| Formula | Symmetry | System | experiment | Method | Remark | Result |
|---|---|---|---|---|---|---|
| Ti-Nb-W-Ru compound TiNbWRu₃ | P4mm | - | - | PET-MAD-S 1.6 (machine-learned potential) | - | average volume per atom 15.1 A^3/atom |
| Nb-Fe compound Nb₂Fe₃ | I4/mmm | - | - | PET-OMat-S (machine-learned potential) | - | G_Hill 52.16 GPa; Hill-averaged Young's modulus 141.9 GPa; elastic stiffness c11 226.3 GPa; elastic stiffness c12 153.4 GPa; elastic stiffness c13 134.2 GPa; elastic stiffness c33 230.9 GPa |
| xenon | Fm-3m | started as R-3m | - | r2SCAN+D3(BJ) | doubtful: two programs disagree under rVV10 | average volume per atom 61.2 A^3/atom |
| Zr-Ir-Ni compound Zr₂IrNi | Amm2 | - | - | GAM | doubtful: it relaxed to a cell whose proportions differ from the given one's by over 8% | electronic DOS in a window of about ±0.2 eV centered on the Fermi energy 0.889 states/eV per atom; mean carrier speed at the Fermi energy 2.532 10⁵ m/s |
| BaNdV2O5 | P4/mmm | on the lattice of BaNdMn2O5 | - | DFT-PBEsol | - | average nearest-neighbor distance ⟨d_NN⟩ 2.113 Å; average distance from the V site to its 5 nearest neighbors 1.969 Å |
| TaW₄MoN₆ (tantalum tungsten molybdenum nitride) | P-6m2 | +3% biaxial strain in the (11-20) plane | - | DFT-r2SCAN | - | lattice constant a 2.930 Å; lattice constant c 17.81 Å; mass density 14.09 g/cm³; average nearest-neighbor distance ⟨d_NN⟩ 2.198 Å; shortest Ta nearest-neighbour distance 2.239 Å; longest Ta bond length in the first coordination shell 2.270 Å |
| C₆H₁₆Al₂Cl₄N₂ | P-1 | +1% uniaxial strain along [010] | - | HISS | - | computed E_g (direct) 7.956 eV |
| ordered Cd₀.₆Zn₀.₄S₀.₂Te₀.₈ | R3m | - | - | DFT-HSE06 | - | CBM effective mass 0.14 m₀ |
| Mo-Ru compound MoRu | R-3m | - | Mo0.5Ru0.5 (alloy): band gap = 0 eV (a metal, no gap) | DFT (LDA) | - | computed band gap E_g 0.00 eV |
| Ta-Pd-Pt compound Ta₆PdPt | Pm-3 | -0.8% uniaxial strain along [111] | - | DFT-r2SCAN | - | computed band gap E_g 0.00 eV |
| CeNi₂P₂ (cerium nickel phosphide) | I4/mmm | -1.6% biaxial strain in the (100) plane | - | DFT-PBEsol | - | average volume per atom 13.8 A^3/atom |
| TmMn₂Ge₂ (thulium manganese germanide) | I4/mmm | +1.5% biaxial strain in the (110) plane | unstrained TmMn2Ge2 (I4/mmm): a = 3.954, c = 10.823 Å (polycrystal, 300 K, powder X-ray diffraction) | DFT-PBEsol | - | lattice constant a 3.897 Å; lattice constant c 10.85 Å; mass density 8.555 g/cm³; average nearest-neighbor distance ⟨d_NN⟩ 2.529 Å; shortest Mn nearest-neighbour distance 2.406 Å; longest Mn bond length in the first coordination shell 2.406 Å |
| Mn-Ni-Co-Pt compound MnNi₃Co₃Pt | P4mm | - | - | DFT-HSE06 | doubtful: the cell isn't fully relaxed | computed band gap E_g 0.00 eV |
| ordered PbSe₀.₈Te₀.₂ | P3m1 | on the lattice of Hg5Se4Te | - | DFT-r2SCAN | - | electronic DOS in a window of about ±0.4 eV centered on the Fermi energy 0.259 states/eV per atom |
| Ru₃Te₂ (ruthenium telluride) | R32 | - | - | DFT-PBEsol | without LO-TO splitting | maximum zone-center phonon frequency (no LO-TO splitting) 217 cm⁻¹ |
| ordered Zr₃Co₂Si₁.₅Ge₁.₅ | Amm2 | - | - | DFT-PBEsol | - | computed band gap E_g 0.00 eV |
| BaInCuS3 | Cmcm | - | - | PET-OMAD-S (machine-learned potential) | without LO-TO splitting | maximum zone-center phonon frequency (no LO-TO splitting) 276 cm⁻¹ |
| InCo₄NiSe₈ (indium cobalt nickel selenide) | F-43m | - | - | DFT (LDA) | - | electronic DOS in a window of about ±0.4 eV centered on the Fermi energy 0.583 states/eV per atom |
| Lu₂SbBi | R-3m | - | - | DFT-r2SCAN | - | incompressibility 64 GPa |
| W₃CAs | Cmcm | - | - | PET-OMAD-S (machine-learned potential) | doubtful: the cell is unstable against strain in DFT | G_Hill 39.79 GPa; Hill-averaged Young's modulus 113.1 GPa; Voigt-Reuss-Hill Poisson ratio ν_VRH 0.421; polycrystalline longitudinal elastic wave velocity v_l 4.322 km s⁻¹; polycrystalline shear wave velocity 1.592 km s⁻¹; Debye temperature from elastic constants 225.9 K |
| Pt3PdNi4 | P4mm | - | - | DFT-PBEsol | - | magnetic moment 0.49 Bohr magnetons per atom |
| Nb₃B₄ (niobium boride) | Immm | +1.6% biaxial strain in the (010) plane | - | PET-MAD-S 1.6 (machine-learned potential) | - | strain energy per atom 8.269 meV atom⁻¹; mean in-plane normal stress in the tension-positive convention 7.889 GPa |
| K₂TeCl₄Br₂ | I4/mmm | - | - | DFT-HSE06 | - | mass density 2.899 g/cm³; average nearest-neighbor distance ⟨d_NN⟩ 2.826 Å; lattice constant a 7.377 Å; lattice constant c 10.68 Å; average distance from the K site to its 12 nearest neighbors 3.719 Å |
| AlSeF | P-1 | - | - | optPBE-vdW | - | incompressibility 25 GPa |